Calculated properties

| Compound | Symmetry | Case | Method | Result | experiment |
|---|---|---|---|---|---|
| In₂Hf₄BO | P-3m1 | - | r2SCAN | formation energy from the elements -0.90 eV per atom | - |
| Ta₂AgLiO₆ | R32 | (0001) plane strained biaxially by +3%, remaining dimensions unchanged | r2SCAN | theoretical smallest direct gap 2.330 eV | - |
| Ni₄GeSi | P-6m2 | - | SevenNet-l3i5 (machine-learned potential) | volume per atom 11.4 Å^3/atom | - |
| anatase HfO₂ | I4₁/amd | under biaxial strain of +1% in the (001) plane | vdW-DF | volume per atom 14.7 Å^3/atom | unstrained HfO2 (P21/c): volume 11.53 Å³/atom (diffraction) |